| formula | space group | case | functional | remark | calculated band gap [eV] | measured |
|---|---|---|---|---|---|---|
| SnSi3O8 | No. 5 | - | GGA-PBE | - | 3.57 | - |
| WSeTe | - | atomically thin sheet, biaxially strained in plane by +1.2% | HSE06@PBE | - | 1.56 | - |
| Li4OI2 | - | sheet, +2.25% biaxial strain in its plane | HSE | - | 5.32 | - |
| LuGa2AlO6 | No. 8 | - | GGA-PBE | - | 2.59 | - |
| Sn2SeTe | No. 166 | - | PBE0 | doubtful: the step to a band edge, which was taken from another method's bands, may not hold here | 0.00 | - |
| Na2PdC2 | No. 164 | at 5 gigapascals | BLYP | - | 0.92 | Na2PdC2 (P-3m1) at ambient pressure: smallest direct gap = 2.09 eV (powder, diffuse reflectance) |
| Ti2TaMoAl12 | No. 123 | strained +1.5% in shear between [110] and [001] | r²SCAN | - | 0.00 | - |
| BeCd2Se2Te | No. 156 | - | GGA-PBE | - | 0.92 | - |
| SnCl4 | No. 13 | - | PBE0 | - | 4.39 | - |
| YTlTe2 | No. 140 | in the unit cell of ScTlTe2 | PBE0 | - | 1.88 | - |
| ScGa2AlN4 | No. 156 | (0001) biaxial strain, ε = +3.6% | LDA | - | 1.96 | - |
| GeSiO4 | No. 5 | (010) biaxial strain, ε = +2% | AM05 | - | 3.73 | - |